First-principles data

Al2CoFe (P4/mmm, #123); DFT (LDA); net magnetic moment: 0.09 μB/atom
W7Ni (Im-3m); PET-OMat-S (machine-learned potential); longitudinal speed of sound in a polycrystal: 4.887 km/s; transverse speed of sound in a polycrystal: 2.542 km/s; elastic Debye temperature: 338.7 K
CuZnO2 (P3m1), -2% uniaxial strain along [1-100]; DFT-r2SCAN; theoretical band gap: 0.00 eV
WNb2ZrS8 (P3m1, #156); DFT (LDA); density of states within about 0.4 eV of the Fermi level: 0.463 states/eV per atom
potassium cobalt fluoride (P4/mmm, #123), +1.5% uniaxial deformation along [001]; DFT (LDA); density of states within about 0.4 eV of the Fermi level: 0.697 states/eV per atom; largest spin moment on one atom: 2.496 μB; vs experiment: unstrained KCoF3 (P4/mmm): ordered moment 3.33 μB (powder, for Co, neutron diffraction)
gallium selenide (Fm-3m, #225); M06-SX (remark: doubtful: it includes the strain energy of another functional's geometry); energy relative to the I4/mmm structure: 77.40 meV/atom
ordered Mg0.875Zn0.125O (R-3m, #166); DFT-r2SCAN; hole mass (harmonic mean over directions): 1.585 m_e
FeMo4Cr5 (P4/mmm, #123); SevenNet-l3i5 (machine-learned potential); elastic constant C44: 64.41 GPa; Poisson's ratio (Hill average): 0.371; longitudinal speed of sound in a polycrystal: 5.794 km/s; transverse speed of sound in a polycrystal: 2.621 km/s; elastic Debye temperature: 373.0 K
CoFeTi2 (P4/mmm, #123); vdW-DF2; net magnetic moment: 0.20 μB/atom
AlNb2V3 (P4/mmm, #123); DFT-HSE06; volume: 15.1 Å³/atom
tantalum diarsenide (C2/m, #12), -3% uniaxial deformation along [010]; DFT (LDA); theoretical band gap: 0.00 eV
Cd3STe2 (Imm2), -2% biaxial strain in the (001) plane; DFT (LDA); energy relative to the unstrained cell: 3.635 meV/atom; mean in-plane stress, positive in tension: -0.973 GPa
BaPtSn (P213); DFT-r2SCAN; density of states within about 0.4 eV of the Fermi level: 0.301 states/eV per atom
VAg2LiS3Se (Cm, #8); DFT-PBEsol; lowest optical phonon at the zone centre (negative if imaginary): 47.27 cm⁻¹
PdPbBr6 (R-3m); r²SCAN+rVV10; volume: 31.9 Å³/atom
Hf2ScN (P63/mmc), +3% biaxial strain in the (10-10) plane, other dimensions held; DFT-r2SCAN (remark: doubtful); energy relative to the unstrained cell: 28.27 meV/atom
SnV7 (I4/mmm, #139); DFT-PBEsol; lowest optical phonon at the zone centre (negative if imaginary): 112.8 cm⁻¹
YLa7O12 (Pm, #6), P = 12 GPa; DFT-r2SCAN; lattice constant a: 6.070 Å; lattice constant b: 3.497 Å; lattice constant c: 13.39 Å; density: 7.320 g/cm³; mean distance to the nearest neighbour: 2.362 Å; shortest distance from Y to its first shell of neighbours: 2.295 Å
Au2Ca2AsSb (P3m1, #156), biaxial ε_∥ = +3%, (0001) plane; DFT (LDA); density of states within about 0.2 eV of the Fermi level: 0.096 states/eV per atom
Al3GaP4S12Se4 (P1); DFT-HSE06; theoretical smallest direct gap: 3.250 eV
PdCoN3 (R3c, #161), with the lattice vectors of CoPdO3; TM; density of states within about 0.2 eV of the Fermi level: 0.526 states/eV per atom
Bi2NdO4Cl (P4/mmm, #123); PBEsol+SOC (remark: doubtful: the average over energy may be far from the value at the Fermi level itself, and can even change the other way); density of states within about 0.2 eV of the Fermi level: 0.808 states/eV per atom
Kr (P63/mmc); r²SCAN+D3(BJ); volume: 46.3 Å³/atom
GaLuCl6 (C2, #5); r²SCAN+D3(BJ); formation energy: -1.95 eV/atom